First-principles data

Calculations on SnInAu₁₀ (C2/m) with DFT (PBEsol) yield a density of states within about 0.4 eV of the Fermi level of 0.307 states/eV per atom. Calculations on Mn2Fe2HfZrSi4 (C222) (+1.8% shear strain between [010] and [001]) with r2SCAN meta-GGA (remark: without LO-TO splitting) yield a highest zone-center phonon frequency of 514 cm-1. With r2SCAN meta-GGA, we obtain for Sn₂Hg₂Sr (I4/mmm) a density of states within about 0.2 eV of the Fermi level of 0.261 states/eV per atom. With PET-OMAD-S (machine-learned potential), we obtain for Y2O2Se (P-3m1) (-2% uniaxial strain along [11-20]) a mean lattice thermal conductivity at 300 K of 15.10 W/(m K), a lattice thermal conductivity across the c axis at 300 K of 16.05 W/(m K), a lattice thermal conductivity along the c axis at 300 K of 13.22 W/(m K) and a mean lattice thermal conductivity at 300 K with a single isotope of each element of 15.68 W/(m K). Calculations on AuLa₂LiO₂Se₂ (P4̄m2) with MACE-MPA-0 (machine-learned potential) yield a bulk modulus of 68 GPa. With r2SCAN meta-GGA, we obtain for scheelite-type calcium molybdate (I4₁/a) (uniaxially strained by +3% along [110]) a calculated smallest direct gap of 3.750 eV. Experiment gives unstrained CaMoO4 (tetragonal scheelite, I41/a) a band gap of 3.79 eV (powder, UV-vis diffuse reflectance). With r2SCAN meta-GGA, we obtain for Au₄Mg₂SeS₇ (P1) a mean electron effective mass of 1.33 m_e. Calculations on wurtzite zinc oxide (biaxial ε∥ = -0.8%, (112̄0) plane) with Tersoff (force field) yield a volume of 11.7 Å³/atom. Measurements on unstrained ZnO (P63mc) find a volume of 11.90 Å³/atom (298 K, diffraction). Calculations on Sc₂CAs (P6₃/mmc) with LAK yield a formation energy of -0.88 eV/atom. With r²SCAN-L, we obtain for Zn₂Si₂P₂SbAs (C2) a hole mass (harmonic mean over directions) of 0.224 m_e. Calculations on WV₄Zr (F4̄3m) with TM yield a density of states within about 0.2 eV of the Fermi level of 1.531 states/eV per atom. Calculations on NiFe₂V (R3̄m) with MACE-MPA-0 (machine-learned potential) yield a volume of 12.0 Å³/atom. Calculations on CoV₆Se₂ (P6̄2m) (constrained to the Ti₆CoSe₂ lattice) with AM05 yield a net magnetic moment of 0.04 μB/atom. Calculations on Ba₄H₄IBr₃ (I4mm) with PET-MAD-S 1.6 (machine-learned potential) yield a volume of 26.3 Å³/atom. With r2SCAN meta-GGA, we obtain for γ-silicon nitride (under +1.8% shear between [001] and [110]) (remark: without LO-TO splitting) a highest zone-center phonon frequency of 982 cm-1. As measured, unstrained Si3N4 (P63/m) has a highest zone-centre phonon of 1047 cm⁻¹ (Raman). With DFT-LDA, we obtain for Pd₃PtW₂ (Pmm2) a calculated band gap of 0.00 eV. Calculations on γ-indium monoselenide (under +1.12% shear between [11̄00] and [112̄0]) with GW (G₀W₀@r²SCAN) yield a calculated smallest direct gap of 1.429 eV. Experimentally, unstrained InSe (rhombohedral, R3m) has a smallest direct gap of 1.35 eV. With PET-OMat-S+D3(BJ) (machine-learned potential), we obtain for CuAgB2S4 (I-4) (+1.2% biaxial strain in the (100) plane) an energy relative to the unstrained cell of 1.910 meV/atom and a mean in-plane stress, positive in tension of 1.698 GPa. Calculations on YAl₂ (I4/mmm) with DFT-LDA yield a formation energy of -0.29 eV/atom. In the lab, YAl2 (Fd-3m) shows a formation enthalpy of -0.523 eV/atom (298 K). With rVV10, we obtain for tin sesquioxide (R3̄) (biaxial ε∥ = +1.2%, (0001) plane) (remark: without LO-TO splitting) a highest zone-center phonon frequency of 575 cm-1. Calculations on RbK4AuBi2 (R-3m) with vdW-DF-cx yield a volume of 38.7 Å³/atom. Calculations on CuAg₂SbS₄ (I4̄2m) with r2SCAN meta-GGA yield a lowest optical phonon at the zone centre (negative if imaginary) of 42.08 cm⁻¹, a mean lattice thermal conductivity at 300 K of 0.953 W/(m K), a lattice thermal conductivity across the c axis at 300 K of 1.085 W/(m K), a lattice thermal conductivity along the c axis at 300 K of 0.688 W/(m K) and a mean lattice thermal conductivity at 300 K with a single isotope of each element of 0.955 W/(m K). Calculations on MgZn3Se3Te (Pmm2) with r2SCAN meta-GGA yield a calculated smallest direct gap of 1.772 eV. With r2SCAN meta-GGA, we obtain for ZnCu₄Hf (F4̄3m) a volume of 13.4 Å³/atom.